[AM05] KC2O2 in C2/m, No. 12 (remark: doubtful: it includes the strain energy of another functional's geometry): energy of formation = -1.07 eV per atom
[DFT-PBEsol] BaMgHfSe4 in P4/nbm (remark: without LO-TO splitting): top optical phonon = 318 cm⁻¹
[DFT (r2SCAN)] CuGeNO in Pmmn: computed smallest direct gap = 0.336 eV
[DFT-PBEsol] Y2In2GaN5 in R-3m, No. 166, -1.5% biaxial strain in the (10-10) plane: volume = 12.4 Å³ per atom
[r2SCAN+D3(BJ)] Nb2CSe2 in R-3m, No. 166: lowest optical phonon at the zone centre (negative if imaginary) = 110.1 cm⁻¹
[PBEsol+D3] RbLiTeF6 in P312, No. 149: lowest optical phonon at the zone centre (negative if imaginary) = -60.69 cm⁻¹
[optB88-vdW] NaLaVO4 in P4/nmm, -0.75% uniaxial strain along [001] (remark: not the ground state): density of states within about 0.4 eV of the Fermi level = 0.405 states/eV per atom, spin polarisation near the Fermi level = 72.41 %, largest spin moment on one atom = 0.826 μB
[WC] AlB2P2As in I-4m2, No. 119, +1% biaxial strain in the (001) plane: computed band gap = 0.54 eV
[DFT-PBEsol] LuScIn2N4 in R-3m, No. 166: volume = 12.4 Å³ per atom
[DFT (r2SCAN)] ordered Zn0.5Cd0.5Te in P-4m2, No. 115 (remark: doubtful: two programs disagree under PBEsol): lattice thermal conductivity along the c axis at 300 K = 5.645 W/(m K) [observed: Zn0.5Cd0.5Te (alloy, F-43m): thermal conductivity 2.473 W/(m K) (295 K, photopyroelectric diffusivity and effusivity)]
[PET-OMAD-S (machine-learned potential)] BaZnAgGe2 in I-4m2, No. 119: energy of formation = -0.40 eV per atom
[PET-MAD-S 1.6+D3(BJ) (machine-learned potential)] ZnSiN2 in I-42d, at 4.5 GPa: volume = 9.9 Å³ per atom